| formula | space group | system | method | remark | result | experiment |
|---|---|---|---|---|---|---|
| Mg2CdZnO4 | P3m1 | P3m1 order with 10% unlike pairs | MACE-MPA-0+D3(BJ) (machine-learned potential) | - | formation energy per atom -2.1 eV per atom | - |
| ordered Ga₀.₅Al₀.₅N | P3m1 | - | LDA | - | conduction-band effective mass 0.23 m_e | - |
| TaZrSi₂ | R-3m | - | PBE | - | B0 135 GPa | - |
| MgZn3Se2Te2 | P3m1 | - | PBEsol | - | formation energy per atom -0.6 eV per atom | - |
| Nb2TiVSi4 | Pmm2 | - | MACE-MPA-0 (machine-learned potential) | doubtful: it relaxed to a cell whose proportions differ from the given one's by over 8% | formation energy per atom -0.4 eV per atom | - |
| ordered Sn₀.₂₅Ge₀.₂₅Si₀.₅O₂ | P1 | (001) biaxial strain, ε = -0.5% | PBE | - | energy difference ΔE with respect to the unstrained lattice 0.240 meV/atom; average of the two in-plane principal stresses (tension taken as positive) -0.172 GPa | - |
| zincblende CdTe | F-43m | - | PBEsol | - | atomic volume 34 Å³ per atom | volume 34.01 Å³/atom (diffraction) |
| VN | P6₃/mmc | - | PBEsol | - | frequency of the lowest Γ-point optical mode (negative values denote imaginary frequencies) 257.4 cm-1 | - |
| BiI | Fm-3m | - | LDA | - | DOS within ~0.2 eV of EF 0.779 states/eV per atom; ⟨vF⟩ 11.19 10⁵ m/s; structural energy difference relative to the C2/m form 510.8 meV/atom | - |
| Hf₂Si₃C₅ | R3m | - | PBEsol | - | formation energy per atom 0.2 eV per atom | - |
| ordered PbS₀.₅Se₀.₅ | P4/nmm | - | r2SCAN+rVV10 | - | frequency of the lowest Γ-point optical mode (negative values denote imaginary frequencies) 13.49 cm-1 | - |
| InGa3As4 | Amm2 | - | GFN1-xTB (tight binding) | without LO-TO splitting | highest-frequency Γ mode without LO–TO splitting 235 cm-1 | - |
| CdTeMoO₆ | P-42₁m | (001) biaxial strain, ε = +1.2% | PET-OMat-S+D3(BJ) (machine-learned potential) | - | atomic volume 14 Å³ per atom | unstrained CdTeMoO6 (P-421m): volume 14.05 Å³/atom (diffraction) |
| NaInO | P4/mmm | (001) biaxial strain, ε = +2.4% | WC | - | DOS within ~0.2 eV of EF 0.224 states/eV per atom; ⟨vF⟩ 5.338 10⁵ m/s | - |
| Sc₂YN₃ | P-3m1 | -0.8% uniaxial deformation along [1-100] | PBEsol | - | energy difference ΔE with respect to the unstrained lattice 0.852 meV/atom; uniaxial tensile stress (negative in compression) -2.783 GPa | - |
| ZnO | F-43m | +3% uniaxial strain along [111] | Tersoff (force field) | - | energy difference ΔE with respect to the unstrained lattice 5.030 meV/atom; uniaxial tensile stress (negative in compression) 4.703 GPa | - |
| GeS2 | I-42d | +3% uniaxial strain along [110] | GLLB-SC | - | calculated E_gap 4.2 eV | unstrained GeS2 (amorphous, glass): optical gap 3.2 eV (approximate) |
| Bi2SeTe2 | - | sheet | HSEsol | - | calculated E_gap 1.3 eV | - |
| MoAg6 | Fm-3m | -0.5% uniaxial strain along [111] | MACE-MPA-0 (machine-learned potential) | - | atomic volume 20 Å³ per atom | - |
| Ga₂YN₃ | P-3m1 | - | r2SCAN+rVV10 | - | atomic volume 11 Å³ per atom | - |
| Co₆ZrGe₃Si₃ | P-6m2 | under 3 GPa | r2SCAN | - | unit-cell parameter a 4.916 angstrom; c 7.577 angstrom; mass per unit volume 7.822 g cm⁻³; average distance from each atom to its closest neighbor 2.369 angstrom; smallest first-neighbour distance of zirconium 2.603 angstrom; d_max from Zr to its first coordination shell 3.127 angstrom | - |
| A15 IrV₃ | Pm-3n | - | PBE | - | formation energy per atom -0.5 eV per atom | - |
| WSi2 | Fm-3m | - | PBE | doubtful | ⟨vF⟩ 4.576 10⁵ m/s | - |
| Cd2TiSnO6 | R3 | - | PET-OMAD-S (machine-learned potential) | - | atomic volume 12 Å³ per atom | - |
| hexagonal LiO | P63/mmc | - | PET-OMat-S (machine-learned potential) | - | atomic volume 8 Å³ per atom | volume 8.37 Å³/atom (diffraction) |
| ordered Cd₀.₅Hg₀.₅S₀.₅Se₀.₅ | R3m | - | HSE06 | - | calculated Eg (direct) 0.728 eV | - |
| MgGeN₂ | P2₁/c | - | PBE | - | conduction-band effective mass 0.24 m_e | - |
| ordered In₀.₅Ga₀.₅AlO₃ | R3 | - | PBEsol | - | conduction-band effective mass 0.29 m_e | - |
| InBC | P6₃/mmc | - | PBEsol | - | atomic volume 12 Å³ per atom | - |
| PtCu2 | C2/m | +3% biaxial strain in the (001) plane | PBE | - | unit-cell parameter a 11.76 angstrom; lattice parameter b 2.806 angstrom; c 5.200 angstrom; mass per unit volume 12.93 g cm⁻³; average distance from each atom to its closest neighbor 2.571 angstrom; smallest first-neighbour distance of copper 2.562 angstrom | - |
| cubic CdS | F-43m | - | r2SCAN | - | calculated Eg (direct) 1.493 eV | band gap 2.4 eV (sphalerite) |
| Fe3Co3Si2 | R3m | +1% biaxial strain in the (0001) plane | LDA | - | unit-cell parameter a 3.918 angstrom; c 18.90 angstrom; mass per unit volume 7.939 g cm⁻³; average distance from each atom to its closest neighbor 2.358 angstrom; smallest first-neighbour distance of cobalt 2.348 angstrom; d_max from Co to its first coordination shell 2.407 angstrom | - |